Simulation summary

Compound  Symmetry  Case  Functional  Remark  Cell volume per atom [Å^3/atom]  experiment
pyrite LiO2  -  -  r²SCAN-L  -  9.0  LiO2 (Fm-3m): volume 8.59 Å³/atom (diffraction)
ordered Cd0.8Zn0.2S  I-4m2  -  PET-MAD-S 1.6+D3(BJ) (machine-learned potential)  -  23.7  -
Sc4IrNi2Zn  R-3m  -1% strain applied along the [1-100] axis  MACE-MPA-0 (machine-learned potential)  -  16.8  -
Ta8Cr  I4/mmm  -  BEEF-vdW  -  17.7  -
Ti3InO  Cmcm  -  PBEsol  -  14.6  -
ScBi3Sb2S9  P3m1  -  vdW-DF2  -  27.5  -
Nb2VNi  Ama2  -  r2SCAN  -  15.0  -
NiAlGe  F-43m  -  mBEEF  -  14.3  -
rhombohedral S  R-3  -  rev-vdW-DF2  -  22.6  volume 24.10 Å³/atom (diffraction)
CoPt6In  P4/mmm  (001) biaxial strain, ε = +0.5%  r2SCAN  not the ground state  15.4  -
La2Zr2O7 pyrochlore  -  -  r2SCAN  -  14.4  volume 14.26 Å³/atom (diffraction)
Li2MoF6  P312  (0001) biaxial strain, ε = -1.5%  WC  -  11.0  unstrained Li2MoF6 (P42/mnm): volume 11.21 Å³/atom (diffraction)
BaRh2Sn  P63/mmc  -1% biaxial strain in the (10-10) plane  HSE06  -  24.1  -
Pb7S2SeTe4  R3m  -  r2SCAN  -  31.5  -
RhNiPt2Al4  Imm2  -1.6% strain applied along the [010] axis  MACE-MPA-0 (machine-learned potential)  doubtful: it relaxed to a cell whose proportions differ from the given one's by over 8%  13.7  -
Ni2CuAl6  Immm  -  MACE-MPA-0 (machine-learned potential)  -  15.5  -
LiO2Br  P42/ncm  -  LDA  doubtful: it relaxed to a cell whose proportions differ from the given one's by over 8%  12.3  -
LaHfSbO6  P312  (11-20) biaxial strain, ε = -0.5%  PBEsol  -  14.2  -
Pd5SnP  P4/mmm  -  PBEsol  -  15.3  -
CS2  P42/mnm  pressurized to 1 GPa  r²SCAN+rVV10  -  23.5  -
B3 MgSe  -  (001) biaxial strain, ε = -1.5%  PET-OMat-S (machine-learned potential)  -  26.7  -
GeBi4STe6  P-3m1  -  r²SCAN+rVV10  -  32.3  -
CaTiGeO5  C2/c  -  rigid-ion Morse (force field)  -  12.4  -
LuScSb  I4/mmm  -  SCAN+rVV10  -  23.9  -
Mg2Cd4Se5S  P1  -  HSE06  -  27.5  -
Ba3Mg6Pt3Ag2Au  Fmm2  (010) biaxial strain, ε = -3%  r2SCAN  -  23.6  -
PdNiIn2Bi  P3m1  (10-10) biaxial strain, ε = +2.25%  PET-OMat-S (machine-learned potential)  -  21.7  -
Pb2OPo  P4/nmm  -  PET-MAD-S 1.6 (machine-learned potential)  -  28.7  -
In2Ga2Al3Sb7  R3m  -  PBEsol  -  30.6  -
NiAg3Al3  R3m  -  PET-OMat-S (machine-learned potential)  -  16.0  -
BaAuBi  P63/mmc  -  LDA  -  30.6  volume 31.84 Å³/atom (diffraction)
Ga5N3PAs  Imm2  -  PBEsol  -  14.8  -